PET-OMat-S (machine-learned potential) predicts that Ta5VPdAu (Pmm2, orthorhombic) (periodic 1/1 multilayer) has a GH of 64.21 GPa, a Young's modulus (Voigt–Reuss–Hill average) of 172.7 GPa, a maximum zone-centre phonon frequency ω_max of the modelled cell of 259.1 1/cm, an isotropic Poisson ratio (VRH) of 0.345, a longitudinal wave velocity of the polycrystalline aggregate of 4.222 km s⁻¹ and a speed of sound (shear waves, polycrystal) of 2.054 km s⁻¹. r²SCAN gives CdHgSe2 (P-4m2) (1 + 1 superlattice) a GH of 14.37 GPa, a Young's modulus (Voigt–Reuss–Hill average) of 39.40 GPa, an isotropic Poisson ratio (VRH) of 0.371, a longitudinal wave velocity of the polycrystalline aggregate of 3.243 km s⁻¹, a speed of sound (shear waves, polycrystal) of 1.467 km s⁻¹ and a Debye temperature ΘD from the average sound velocity of 159.8 K. MACE-MPA-0 (machine-learned potential) predicts that ordered Ba0.5Sr0.5FeCoP2 (C222, orthorhombic) (periodic 1/1 multilayer) has a GH of 45.35 GPa, a Young's modulus (Voigt–Reuss–Hill average) of 115.2 GPa, an isotropic Poisson ratio (VRH) of 0.270, a longitudinal wave velocity of the polycrystalline aggregate of 5.088 km s⁻¹, a speed of sound (shear waves, polycrystal) of 2.858 km s⁻¹ and a Debye temperature ΘD from the average sound velocity of 366.1 K. PET-OMat-S (machine-learned potential) gives BaCo2GaAs (Cmme, orthorhombic) (periodic 2/2 multilayer) a GH of 31.37 GPa, a Young's modulus (Voigt–Reuss–Hill average) of 80.16 GPa, an isotropic Poisson ratio (VRH) of 0.278, a longitudinal wave velocity of the polycrystalline aggregate of 3.936 km s⁻¹, a speed of sound (shear waves, polycrystal) of 2.184 km s⁻¹ and a Debye temperature ΘD from the average sound velocity of 266.0 K. SevenNet-0 (machine-learned potential) predicts that ordered Ba2SbAs0.5P0.5Sn (Pm, monoclinic) (periodic 1/1 multilayer) has a GH of 5.38 GPa, a Young's modulus (Voigt–Reuss–Hill average) of 15.08 GPa, a maximum zone-centre phonon frequency ω_max of the modelled cell of 255.3 1/cm, an isotropic Poisson ratio (VRH) of 0.401, a longitudinal wave velocity of the polycrystalline aggregate of 2.609 km s⁻¹ and a speed of sound (shear waves, polycrystal) of 1.061 km s⁻¹. MACE-MPA-0 (machine-learned potential) predicts that Zr3Ti3CN2 (P-31m, trigonal) (periodic 2/2 multilayer) has a GH of 57.79 GPa, a Young's modulus (Voigt–Reuss–Hill average) of 153.2 GPa, a C11 of 284.6 GPa, a C12 of 84.55 GPa, a C13 of 86.50 GPa and a C33 of 236.5 GPa. HSE12 gives SrLiP (P-6m2, hexagonal) a GH of 32.83 GPa, a Young's modulus (Voigt–Reuss–Hill average) of 79.65 GPa, a C11 of 108.0 GPa, a C12 of 27.16 GPa, a C13 of 10.15 GPa and a C33 of 106.6 GPa. PET-OMAD-S (machine-learned potential) gives SrO (P6_3/mmc, hexagonal) a GH of 48.67 GPa, a Young's modulus (Voigt–Reuss–Hill average) of 123.0 GPa, a C11 of 158.0 GPa, a C12 of 68.72 GPa, a C13 of 24.36 GPa and a C33 of 233.2 GPa. Experiment gives SrO (Fm-3m) a shear modulus of 58.7 GPa and a Young's modulus of 146.9 GPa (240 K, Hill average of single-crystal elastic constants).